## CuPdSbS3 in #19
phonons at Γ and the response to a field (r2SCAN+rVV10) results
static permittivity, as AMSET was given it: 25.3
polar phonon's effective energy: 15 meV

## Ti2InC MAX phase
r²SCAN results
ratio of the second-greatest to the greatest of the three principal plasma energies: 1
share of sunlight that a flat surface absorbs: 48 %
transmittance of daylight through a film 10 nm thick: 22 %
plasmonic quality −ε1/ε2 at 633 nm: 0.00
reflectance at 633 nm: 52 %
contrast of the reflectance between polarisations at 633 nm: 6 points

## MgO in F-43m
r²SCAN results
electronic permittivity: 2.85
lowest optical vibration at Γ: 512 cm⁻¹
highest vibration at Γ, with the longitudinal shift: 717 cm⁻¹
experiment: MgO (Fm-3m): electronic permittivity 2.944 (single crystal, 300 K)

## CsCl-type indium(II) telluride
r²SCAN results
formation energy: -0.11 eV per atom
experiment: InTe (I4/mcm): formation enthalpy -71.2 kJ/mol (298.15 K, direct synthesis in a calorimetric bomb)

## ordered TiGe1.5Si0.5 in #51
GGA-PBEsol results
phonon-limited resistivity at 300 K along the best direction: 16.27 μΩ cm
ratio of the highest to the lowest resistivity by direction: 3.01
phonon-limited resistivity at 77 K by Ziman's formula: 2.01 μΩ cm
rise of the phonon-limited resistivity with temperature at 300 K: 0.400 % per K
Drude lifetime of the electrons at 300 K: 25.2 fs
plasma energy in PBEsol: 3.02 eV

## zinc antimonate (ZnSb2O6) in #136
an optimally tuned hybrid (PBE-based) results
tuned share of exact exchange at short range: 26.1 %
spread of the Wannier function that it's tuned on: 0.82 Å²

## Sr2Pb3O8 in C2/m
r²SCAN results
shear modulus: 35 GPa
Young's modulus: 93 GPa

## MnAl3 in #194
r2SCAN+rVV10 results
formation energy: -0.08 eV per atom
experiment: MnAl3 (phase not stated): formation enthalpy -0.166 eV/atom (298 K)

## Hf3ZrO in #12
anisotropic Eliashberg theory in r2SCAN results
superconducting temperature by anisotropic Eliashberg theory in r2SCAN: 0.1 K

## Cd2OS in #33, temperature: 300
r²SCAN results
lattice thermal conductivity along c at 300 K by the Boltzmann equation in r2SCAN: 4.29 W/(m K)

## Fe6AlGe in P4/mmm, (113) surface
r²SCAN results
work function: 4.52 eV

## Ti3SnO in #63
r²SCAN results
shear modulus: 48 GPa
Young's modulus: 130 GPa